{"formula": "ZrSnSSe3", "sg": "P3m1", "case": "+2% biaxial strain in the (0001) plane", "xc": "GW (G₀W₀@PBE)", "calculated Eg^dir [eV]": 1.575}
{"formula": "Ge2Si3", "sg": "R3m", "xc": "rev-vdW-DF2", "calculated Eg^dir [eV]": 0.767}
{"formula": "As5In6Sb", "sg": "P3m1", "xc": "PBE0", "calculated Eg^dir [eV]": 0.556}
{"formula": "lead zirconate titanate 50/50", "sg": "I4mm", "xc": "DFT-LDA", "calculated Eg^dir [eV]": 2.487}
{"formula": "tungsten(IV) sulfide", "sg": "P6_3/mmc", "case": "+3% biaxial strain parallel to (0001)", "experiment": "unstrained WS2 (P63/mmc): smallest direct gap = 1.97 eV (spectroscopic ellipsometry)", "xc": "r²SCAN", "calculated Eg^dir [eV]": 1.558}
{"formula": "anatase-type zirconium(IV) oxide", "sg": "I4_1/amd", "experiment": "ZrO2 (monoclinic, P21/c): smallest direct gap = 5.3 eV (electron energy loss spectroscopy)", "xc": "HSE06@PBE", "calculated Eg^dir [eV]": 6.100}
{"formula": "MgO4Zn3", "sg": "I-42m", "case": "biaxially strained by +2.4% in the (001) plane, cell otherwise fixed", "experiment": "Mg0.25Zn0.75O (alloy, wurtzite, P63mc): band gap = 3.8 eV (film, 300 K, optical absorption)", "xc": "GGA-PBEsol", "calculated Eg^dir [eV]": 1.149}
{"formula": "BiS6Sb3", "sg": "R3m", "xc": "PBE+D3(BJ)", "calculated Eg^dir [eV]": 0.280}
{"formula": "AlGa5N6", "sg": "P3m1", "case": "-1% biaxial strain parallel to (0001)", "xc": "HSE06@PBE", "calculated Eg^dir [eV]": 3.516}
{"formula": "O4SiSn", "sg": "F-43m", "xc": "GGA-PBEsol", "calculated Eg^dir [eV]": 2.963}
{"formula": "bismuth vanadium tetraoxide", "sg": "P4/nbm", "xc": "GGA-PBEsol", "calculated Eg^dir [eV]": 1.384}
{"formula": "MoSe4Te4W3", "sg": "Pmm2", "xc": "PBE0@PBE", "calculated Eg^dir [eV]": 1.907}
{"formula": "SnGeO2", "sg": "Cmc21", "xc": "PBEsol0", "calculated Eg^dir [eV]": 3.639}
{"formula": "Au2GeS3", "sg": "Cc", "xc": "PBE0@PBE", "calculated Eg^dir [eV]": 1.368}
{"formula": "CdMgO3Sn", "sg": "P4mm", "case": "external pressure of 6 GPa", "xc": "DFT-LDA", "calculated Eg^dir [eV]": 1.356}
{"formula": "ditantalum pentoxide", "sg": "Cmmm", "case": "uniaxial strain ε = -1% along [010]", "experiment": "unstrained Ta2O5 (Amm2): band gap = 4.0 eV (powder, diffuse reflectance)", "xc": "HSE06@PBE", "calculated Eg^dir [eV]": 4.472}